| formula | space group | case | theory | remark | average volume per atom [A^3/atom] | experiment |
|---|---|---|---|---|---|---|
| HfZrTi2O8 | Pm | +1.6% biaxial strain in the (001) plane | PBE | - | 19.3 | - |
| AgPd2Sb2 | P-3m1 | at 2 GPa | PET-OMAD-S (machine-learned potential) | - | 19.2 | - |
| Au7Ag | Pmmm | uniaxial strain ε = +1.5% along [001] | r2SCAN | - | 17.5 | - |
| HfSe2 | P42/nmc | at 1 GPa | PET-OMat-S+D3(BJ) (machine-learned potential) | - | 23.1 | - |
| HfTi4N5 | I4/m | -3% biaxial strain in the (100) plane | PET-OMat-S (machine-learned potential) | - | 9.7 | - |
| SnGe3 | P-4m2 | P-4m2-ordered | PET-OMat-S (machine-learned potential) | - | 27.0 | - |
| Zn6S2Se3Te | P3m1 | - | WC | - | 22.2 | - |
| TlInAsBr | Fmmm | under biaxial strain of +3% in the (001) plane | PET-MAD-S 1.6 (machine-learned potential) | - | 30.9 | - |
| AgIn2 | R3m | under 1.5 GPa | LDA | - | 20.8 | AgIn2 (I4/mcm) at ambient pressure: volume = 22.17 Å³/atom (diffraction) |
| HfWSe5 | I4mm | - | PBEsol | - | 39.4 | - |
| Li2NF | P-6m2 | under 15 GPa | SevenNet-l3i5 (machine-learned potential) | doubtful: it relaxed to a cell whose proportions differ from the given one's by over 8% | 8.1 | - |
| NbWO4 | Cmmm | uniaxial strain ε = -0.8% along [100] | PBE | - | 11.6 | - |
| SnSi2O6 | C2 | - | PBEsol | - | 14.2 | - |
| nitratine (NaNO3) | R-3c | under biaxial strain of -2.4% in the (0001) plane | PBE+D3 | - | 12.4 | unstrained NaNO3 (R-3c): volume = 12.69 Å³/atom (diffraction) |
| GeHfO4 | P-3m1 | P3m1 site ordering, fraction of unlike pairs = 25% | r2SCAN+rVV10 | - | 24.7 | GeHfO4 (I41/a): volume = 10.34 Å³/atom (diffraction) |
| BaGeO2S | P4/mmm | at 10 GPa | CHGNet 0.3.0 (machine-learned potential) | - | 15.1 | - |
| HgZn3Se2Te2 | Pmm2 | - | PBEsol | - | 26.7 | - |
| Fe2Pt3 | R-3m | moments aligned ferromagnetically | rev-vdW-DF2 | doubtful | 14.2 | - |
| Cs2LiBiCl6 | Fm-3m | - | CHGNet 0.3.0 (machine-learned potential) | - | 31.1 | - |
| HP-LaPtSn | - | - | PBEsol | - | 23.1 | LaPtSn (Pnma): volume = 23.63 Å³/atom (diffraction) |
| Sc2Sn2O7 | Fd-3m | under 3 GPa | PBEsol | - | 11.5 | - |
| WMoS4 | P-6m2 | - | GFN1-xTB (tight binding) | doubtful: it relaxed to a cell whose proportions differ from the given one's by over 8% | 17.3 | - |
| CoPtPd2Si4 | Pm | - | PBEsol | - | 13.8 | - |
| WMo | R3 | - | MACE-MPA-0 (machine-learned potential) | - | 16.0 | - |